DFT results

HSE06+D3 predicts that AlSiAsSe in P-3m1, #164 has an E_form of -0.43 eV per atom.

As measured, CdSO4 (Pmn21) has a formation enthalpy of -933.2 kJ/mol, or -1.612 eV/atom (powder, standard thermochemical table). r2SCAN predicts that cadmium sulphate in Cmcm, #63 has an E_form of -1.53 eV per atom.

r2SCAN+rVV10 predicts that RuAsSe in P21/c, #14 has an E_form of -0.50 eV per atom.

HSE06 predicts that delafossite cuprous aluminate in R-3m, #166 has an E_form of -2.19 eV per atom.

PBE predicts that Ni2ZnGe in P21 has an E_form of -0.27 eV per atom.

r2SCAN+rVV10 predicts that potassium calcium fluoride in Pnma, #62 has an E_form of -3.75 eV per atom.

r2SCAN+rVV10 predicts that Hg2Ta2O7 in Fd-3m, #227 has an E_form of -2.20 eV per atom.

PBE predicts that BaCo2Ge2 in I4/mmm, #139 has an E_form of -0.38 eV per atom.

r2SCAN+rVV10 predicts that LaWO4Cl in Pnma, #62 has an E_form of -2.93 eV per atom.

In experiments on MgTl (Pm-3m), the formation enthalpy is -12 kcal/mol (298 K). PBEsol predicts that B2 MgTl in Pm-3m, #221 has an E_form of -0.08 eV per atom.

HSE06 gives PbInI3 in Cmcm an E_form of -0.64 eV per atom.

r2SCAN gives Ca4Al6O12S in I-43m, #217 an E_form of -3.24 eV per atom.

r2SCAN+rVV10 gives Na3YIBr5 in Fdd2, #43 an E_form of -1.85 eV per atom.

In the lab, UO3 (Pm-3m) shows a formation enthalpy of -290 kcal/mol (δ, 298 K, solution calorimetry). r2SCAN+rVV10 predicts that uranium(VI) oxide in Pm-3m, #221 has an E_form of -3.20 eV per atom.

r2SCAN gives Li2Mo5Ni12 in Immm an E_form of 0.00 eV per atom.

PBE gives OsPt2B2 in P63/mmc, #194 an E_form of -0.17 eV per atom.